DFT results

According to HSE06 hybrid DFT, cristobalite-type GeO2 (P41212) has a calculated band gap Eg of 5.50 eV. Measurements on GeO2 (rutile, P42/mnm) find a band gap of 4.68 eV (10 K, optical absorption).
According to r2SCAN+rVV10, the (010) surface of TaNi4Ga (C2/m) (3.9 Å film) has a calculated band gap Eg of 0.00 eV.
According to r2SCAN meta-GGA, InNbO4 (I41/a) has a calculated band gap Eg of 2.78 eV.
According to HSE06 hybrid DFT, a (001) slab of ZrTiO4 (P21) (slab thickness = 10.2 Å) has a calculated band gap Eg of 3.60 eV. In experiments on bulk ZrTiO4 (alloy, Pbcn), the band gap is 3.65 eV (diffuse reflectance at room temperature).
At the HSE06 hybrid DFT level, the (100) surface of RhGa3 (P42/mnm) (12.9 Å film) shows a calculated band gap Eg of 0.00 eV.
At the r2SCAN-L level, a (100) slab of Zr4IrGa (I422) (slab thickness = 9.9 Å) shows a calculated band gap Eg of 0.00 eV.
At the HISS level, a (100) slab of KLiMgO2 (C2/m) (slab thickness = 9.3 Å) shows a calculated band gap Eg of 4.72 eV.
According to r2SCAN meta-GGA, a (11-20) slab of Ba2AgAuAs2 (P-6m2) (slab thickness = 6.8 Å) (remark: doubtful: the gap is so narrow that the bands may be crossed or inverted) has a calculated band gap Eg of 0.14 eV.
At the PBEsol+DMFT level, Ta2NbP3 (R32) shows a calculated band gap Eg of 0.00 eV.
According to HSE06 hybrid DFT, a (010) slab of HgSn3SbP (P21/m) (slab thickness = 7.9 Å) has a calculated band gap Eg of 0.00 eV.
At the HSE06 hybrid DFT level, a (010) slab of ScIn4N5 (Cm) (slab thickness = 5.3 Å) shows a calculated band gap Eg of 1.46 eV.
At the r2SCAN+rVV10 level, Ti3Co2Ga3 (P-62m) shows a calculated band gap Eg of 0.00 eV.